Computed values

* Ni: RPBE G_iso 89.8 GPa, isotropic Young's modulus 231 GPa, Poisson's ratio (polycrystalline average) 0.286, C11 255 GPa, C12 142 GPa, C13 142 GPa [experiment: shear modulus 80 GPa, Young's modulus 200 GPa (fcc, 298 K), Poisson's ratio 0.31 (polycrystal, 295 K), C11 246.5 GPa (fcc), C12 147.3 GPa (cubic, single crystal, 298 K)]
* cubic BaF2 (Fm-3m): r2SCANh G_iso 26.0 GPa, isotropic Young's modulus 68.4 GPa, Poisson's ratio (polycrystalline average) 0.316, C11 95.4 GPa, C12 45.1 GPa, C13 45.1 GPa [experiment: shear modulus 25.5 GPa (298 K, Hill average of single-crystal elastic constants, ultrasonic), Young's modulus 65 GPa, Poisson's ratio 0.31 (cubic, polycrystal, 293 K), C11 91.99 GPa (single crystal, 298 K), C12 41.57 GPa (single crystal, 298 K)]
* half-Heusler TiCoSb: rev-vdW-DF2 G_iso 76.7 GPa, isotropic Young's modulus 196 GPa, Poisson's ratio (polycrystalline average) 0.279, C11 268 GPa, C12 87.1 GPa, C13 87.1 GPa [experiment: Young's modulus 196 GPa (half-Heusler, polycrystal, PEM)]
* brucite Mg(OH)₂ (No. 164): BLYP G_iso 23.7 GPa, isotropic Young's modulus 55.9 GPa, Poisson's ratio (polycrystalline average) 0.178, C11 138 GPa, C12 38.4 GPa, C13 3.9 GPa [experiment: shear modulus 33.4 GPa (Brillouin elastic constants), C11 156.7 GPa (brucite, trigonal, single crystal, 300 K, Brillouin scattering), C12 44.4 GPa (brucite (CdI2-type, trigonal), single crystal, 300 K, Brillouin spectroscopy), C13 12 GPa (brucite, trigonal, single crystal, 300 K, Brillouin scattering)]